Simulation summary

crystal & space group & system & theory & remark & ω_max(Γ) [1/cm] & lab value \\
\hline
MgLa2SiO6 & I4/m & under biaxial strain of -2.4% in the (001) plane & DFT (PBEsol) & without LO-TO splitting & 793 & - \\
AgTeF6 & Fm-3m & under biaxial strain of +2.4% in the (111) plane & HSE06 hybrid DFT & without LO-TO splitting & 496 & - \\
KPS2 & P-3m1 & - & PET-OMat-S+D3(BJ) (machine-learned potential) & without LO-TO splitting & 364 & - \\
KCN & Pmmn & - & r2SCAN meta-GGA & without LO-TO splitting & 2165 & - \\
SrCu2GeP & I4mm & - & MACE-MPA-0 (machine-learned potential) & without LO-TO splitting & 241 & - \\
GeHf2C3 & P3m1 & - & MACE-MPA-0 (machine-learned potential) & without LO-TO splitting & 594 & - \\
ordered Mg0.5Hg0.5SnAs1.5P0.5 & P1 & - & r2SCAN meta-GGA & without LO-TO splitting & 343 & - \\
AgMgSn & I4mm & - & DFT (PBEsol) & without LO-TO splitting & 200 & - \\
3R-MoSe2 & - & -1% axial strain in the [11-20] direction & GFN1-xTB (tight binding) & doubtful: it relaxed to a cell whose proportions differ from the given one's by over 8%; without LO-TO splitting & 291 & MoSe2 (monolayer, P63/mmc): highest zone-centre phonon = 355.1 cm⁻¹ (monolayer, 4 K, near-resonant Raman) \\
LaYMo2N6 & Amm2 & (010) in-plane biaxial strain of -2.25%, no out-of-plane cell relaxation & r2SCAN meta-GGA & without LO-TO splitting & 965 & - \\
Hg2GeTe4 & I-4 & +3.38% [001]/[100] shear strain & MACE-MPA-0+D3(BJ) (machine-learned potential) & without LO-TO splitting & 200 & - \\
B2 RuAl & Pm-3m & [111] axis strained by -4.5%, remaining dimensions unchanged & HSE06 hybrid DFT & without LO-TO splitting & 395 & - \\